Computed values

Measurements on unstrained Si (Fd-3m) find a highest zone-centre phonon of 520 cm⁻¹ (Raman scattering). With DFT (PBE), we obtain for R8 Si in R-3, no. 148 (-0.5% strain applied along the [0001] axis) (remark: without LO-TO splitting) a top optical phonon of 472 cm⁻¹.
Experimentally, unstrained Te (trigonal, P3121) has a highest zone-centre phonon of 140 cm⁻¹ (300 K, Raman scattering). With r2SCAN+D3(BJ)-ATM, we obtain for trigonal Te ((0001) plane strained biaxially by +2.4%, remaining dimensions unchanged) (remark: without LO-TO splitting) a top optical phonon of 143 cm⁻¹.
Calculations on Hg2SeTe in P3m1, no. 156 with DFT (PBE) (remark: without LO-TO splitting) yield a top optical phonon of 148 cm⁻¹.
In the lab, CsCl (Pm-3m) shows a highest zone-centre phonon of 101 cm⁻¹ (film, far-infrared transmission). With DFT (PBEsol), we obtain for α-CsCl ((001) plane strained biaxially by -0.75%) (remark: without LO-TO splitting) a top optical phonon of 97 cm⁻¹.
Calculations on LiCaSb (lithium calcium antimonide) in P4/nmm, no. 129 ((001) plane strained biaxially by +3%) with DFT (PBEsol) (remark: without LO-TO splitting) yield a top optical phonon of 372 cm⁻¹.
Calculations on AlGaNP in Pm, no. 6 (+2.25% shear deformation between [001] and [100]) with PET-OMat-S (machine-learned potential) (remark: without LO-TO splitting) yield a top optical phonon of 671 cm⁻¹.
With PET-OMAD-S (machine-learned potential), we obtain for TaNbC2 (tantalum niobium carbide) in Pm, no. 6 (remark: without LO-TO splitting) a top optical phonon of 754 cm⁻¹.
With DFT (PBEsol), we obtain for AlIn3P4 (aluminum indium phosphide) in P-43m, no. 215 (-1% strain applied along the [110] axis) (remark: without LO-TO splitting) a top optical phonon of 398 cm⁻¹.
When unstrained SnS2 (P-3m1) is measured, the highest zone-centre phonon is 339 cm⁻¹ (single crystal, room-temperature far-infrared reflectivity). With PBEsol+D3(BJ), we obtain for 2H-SnS2 ((0001) plane strained biaxially by +3%, remaining dimensions unchanged) (remark: without LO-TO splitting) a top optical phonon of 316 cm⁻¹.
With SevenNet-0 (machine-learned potential), we obtain for MnPO4 in Cmcm, no. 63 (remark: without LO-TO splitting) a top optical phonon of 972 cm⁻¹.
Calculations on LiScN2F2 in P21/c with PET-MAD-S 1.6 (machine-learned potential) (remark: without LO-TO splitting) yield a top optical phonon of 1584 cm⁻¹.
With GFN1-xTB (tight binding), we obtain for TiC in P3m1 (remark: doubtful: it relaxed to a cell whose proportions differ from the given one's by over 8%; without LO-TO splitting) a top optical phonon of 1203 cm⁻¹.